Simulation summary

r2SCAN meta-GGA gives Sb5Al3P4As4 (P1) (remark: doubtful: it relaxed to a cell whose proportions differ from the given one's by over 8%) an E_f of -0.1 eV/atom. rev-vdW-DF2 predicts that orthorhombic GeS (Pnma) (+1.2% biaxial strain in the (100) plane) has a d_max from S to its first coordination shell of 2.478 angstrom and a strain component in the direction normal to (100) of -0.512 %. r2SCAN meta-GGA gives double perovskite Ca2TiSiO6 (+1.5% biaxial strain in the (001) plane) an atomic volume of 10 Å³ per atom. Experimentally, unstrained Ca2TiSiO6 (Fm-3m) has a volume of 10.17 Å³/atom (diffraction). PBE+U gives orthorhombic Rb2Li3NiO4 (#72) a length of lattice vector a of 4.929 angstrom, a cell parameter along the b axis of 9.809 angstrom and a unit-cell parameter c of 11.49 angstrom. HSE06 hybrid DFT predicts that an ultrathin sheet of GeSnS4 has a CBM depth below vacuum of 5.2 eV. PET-MAD-S 1.6 (machine-learned potential) gives monoclinic SnGeTe2 (#8) an atomic volume of 31 Å³ per atom. PET-MAD-S 1.6 (machine-learned potential) gives baddeleyite (ZrO2) (+1.5% biaxial strain in the (001) plane) an atomic volume of 12 Å³ per atom. In experiments on unstrained ZrO2 (P21/c), the volume is 11.72 Å³/atom (diffraction). DFT (PBE) predicts that trigonal Ga2AlSbAs2 (#156) has an E_f of -0.3 eV/atom. DFT (PBE) predicts that an ultrathin sheet of InSe (-0.5% biaxial strain in its plane) has an average nearest-neighbor distance ⟨dNN⟩ of 2.670 angstrom, a thickness d from the bottommost to the topmost atom of 5.396 angstrom, a shortest center-to-vertex distance in the Se coordination polyhedron of 2.670 angstrom and a d_max from Se to its first coordination shell of 2.670 angstrom. optB88-vdW predicts that orthorhombic NaLiAl2O4 (#20) has a conduction-band effective mass of 0.45 m_e. MEAM (force field) predicts that rock-salt TiN (-1% uniaxial strain along [001]) has a total energy per atom referenced to zero strain of 1.860 meV per atom and a uniaxial stress (tension positive) of -6.328 GPa. HSE06@PBE gives trigonal BeCd3S2Se2 (#156) a calculated VBM–CBM gap of 1.8 eV. DFT (PBEsol) gives NiPtSi2 (P21) (at 12 GPa) a total DOS at the Fermi energy of 0.183 states/eV per atom. DFT (PBE) predicts that monoclinic InGa5P6 (#8) (+3% biaxial strain in the (001) plane) (remark: doubtful) has a ⟨ε∞⟩ of 11.48 and an isotropically averaged refractive index n(λ → ∞) of 3.388. DFT (PBEsol) gives trigonal Zr2MoWFe8 (#156) (remark: doubtful) a density of 10.02 g/cc, an average nearest-neighbor distance ⟨dNN⟩ of 2.468 angstrom, a length of lattice vector a of 4.719 angstrom, a unit-cell parameter c of 7.813 angstrom and an average distance from the Zr site to its 16 nearest neighbors of 2.808 angstrom. PET-OMat-S (machine-learned potential) gives trigonal CdZnSeTe (#156) (-1% biaxial strain in the (0001) plane) a lowest zone-center optical phonon frequency (negative if imaginary) of 34.18 cm⁻¹. DFT (PBEsol) predicts that CaHfMn4Si4 (C2/m) has a length of lattice vector a of 10.82 angstrom, a cell parameter along the b axis of 3.837 angstrom, a unit-cell parameter c of 7.443 angstrom, a density of 6.294 g/cc, an average nearest-neighbor distance ⟨dNN⟩ of 2.417 angstrom and a conventional unit cell angle β of 109.9 deg. DFT (PBEsol) predicts that cubic Mn3Si (#221) has a magnetization M of 1.2 μB/atom. WC gives wurtzite GaP (#186) (+0.5% uniaxial strain along [1-100]) a conduction-band effective mass of 0.17 m_e. When GaP (F-43m) is measured, the electron mass is 0.25 m_e (n-type, cyclotron mass, B along [100], pulsed-field cyclotron resonance). SevenNet-l3i5 (machine-learned potential) gives hexagonal TaMoSe4 (#187) (remark: doubtful: it includes the strain energy of another functional's geometry) an E_f of -0.7 eV/atom. PBE+D3(BJ) predicts that tetragonal Rb2CaH2Cl2 (#123) has a static relative permittivity of 6. PET-MAD-S 1.6 (machine-learned potential) predicts that trigonal Ge2In2Te5 (#164) (remark: doubtful: it includes the strain energy of another functional's geometry) has an E_f of -0.2 eV/atom. revTPSS gives orthorhombic PbTiO2S (#38) (at 4 GPa) a calculated VBM–CBM gap of 0.5 eV. DFT-LDA gives trigonal MgCd3O4 (#156) (-1% uniaxial strain along [0001]) an average lateral strain of 0.454 %.